Calculated properties

DFT (PBEsol) run on Cu₂NiCo₅ (Pmm2, #25), manganese substitutional on cobalt (next to 8 Co and 4 Cu), 1 in every 20 substituted finished: lattice constant a = 2.475 Å, lattice constant b = 8.100 Å, lattice constant c = 4.260 Å, mean distance from the doped site to its 12 nearest neighbours = 2.478 Å, change in volume per atom = 0.564 %
MS-PBEl run on SnCu₃ (I4/mmm, #139), (100) face, 9.6 Å slab finished: work function = 4.40 eV
hybrid DFT (HSE06) run on Rb2TeCl6 (I4/m), (101) surface, 17.7 Å film finished: computed smallest direct gap = 3.606 eV
HSE12 run on Zn₂Pd₈P (P4/mmm, #123) finished: density of states within about 0.4 eV of the Fermi level = 0.342 states/eV per atom
DFT (r2SCAN) run on cubic Yb₄As₃, strontium substitutional on ytterbium, 1 in every 16 substituted finished: density of states within about 0.4 eV of the Fermi level = 0.620 states/eV per atom
optB86b-vdW run on Al₇Mg₂Ba₃ (R3̄m, #166) finished: density of states within about 0.4 eV of the Fermi level = 0.474 states/eV per atom
DFT (r2SCAN) run on Sn₂TiZr₅ (Pm, #6) finished: volume = 21.7 Å³ per atom
r²SCAN+D3(BJ) run on Ga₂MgGeO₆ (C2/c, #15) finished: volume = 11.6 Å³ per atom
MACE-MPA-0+D3(BJ) (machine-learned potential) run on Sr₂KRbI₆ (R3, #146), selenium substitutional on iodine (site 1 of 2), 1 in every 18 substituted finished: substitution energy = 1.64 eV
DFT (r2SCAN) run on fcc Pt finished: lattice constant a = 3.944 Å, density = 21.12 g/cm³, mean distance to the nearest neighbour = 2.789 Å, mean distance from Pt to its 12 nearest neighbours = 2.789 Å [measured: a = 3.92 Å (cubic), density 21.45 g/cm³ (native platinum)]
HISS run on Ga₃InSe₄ (Cm, #8) finished: computed smallest direct gap = 2.014 eV, hole mass (harmonic mean over directions) = 0.357 m_e
GLLB-SC run on ZrTiHfS₃Se₃ (R3, #146) finished: hole mass (harmonic mean over directions) = 0.309 m_e
vdW-DF-cx run on La4H8BrCl3 (Pm) (remark: doubtful: it includes the strain energy of another functional's geometry) finished: formation energy = -1.37 eV per atom
r²SCAN+SOC run on rock-salt SnTe, germanium substitutional on tellurium, 1 in every 16 substituted (remark: doubtful) finished: substitution energy = 1.64 eV
TPSSh run on Zn₂MgO₃ (C222₁, #20) finished: computed widest gap near the Fermi level = 2.503 eV, computed gap between filled and empty levels = 2.503 eV [measured: Zn2MgO3 (alloy, P63mc): band gap 3.99 eV (film, optical transmission)]
hybrid DFT (HSE06) run on Sr2Au4Ge3As (C222), Ga substituting for Ge (4-fold site), 1 in 9 finished: density of states within about 0.4 eV of the Fermi level = 0.324 states/eV per atom
DFT (r2SCAN) run on MoRh₂O₆ (P4₂/mnm, #136), (001) face, 18.0 Å slab finished: surface energy = 1.60 J/m²
EAM (force field) run on AlAgZr (Cmcm, #63), (001) face, 10.8 Å slab finished: surface energy = 1.13 J/m²
DFT (r2SCAN) run on Fe₄Si₃Ge₅ (C2, #5) finished: mean distance from Ge to its 3 nearest neighbours = 2.298 Å, mean distance from Si to its 3 nearest neighbours = 2.252 Å
MS1 run on ZnMg₂O₃ (Ama2, #40), (010) face, 4.0 Å slab finished: computed band gap = 2.54 eV
DFT (PBEsol) run on Bi₂InPd₆, thin film exposing the (101̄0) face, film thickness ~13 Å, plane indexed on the ordered lattice, Ag replacing the outermost Pd atoms finished: mean distance to the nearest neighbour = 2.709 Å, height between the outermost atoms = 11.23 Å, distance from a replaced site to the nearest atom of the rest of the film = 2.815 Å
PET-OMAD-S (machine-learned potential) run on Sn₃Ge₄Si₅ (P1, #1), neutral germanium vacancy (site 4 of 4), supercell size: 24 atoms, reference: pure elements finished: formation energy = 1.65 eV
DFT (PBEsol) run on TaKO₃ (Cmmm, #65), neutral hydrogen in an interstitial position, supercell size: 30 atoms, reference: pure elements finished: formation energy = 0.92 eV
DFT (PBEsol) run on Sn₃Ge₃Si₁₀ (Cm, #8), gallium substitutional on germanium (site 1 of 3), 1 in every 6 substituted finished: density of states within about 0.4 eV of the Fermi level = 0.104 states/eV per atom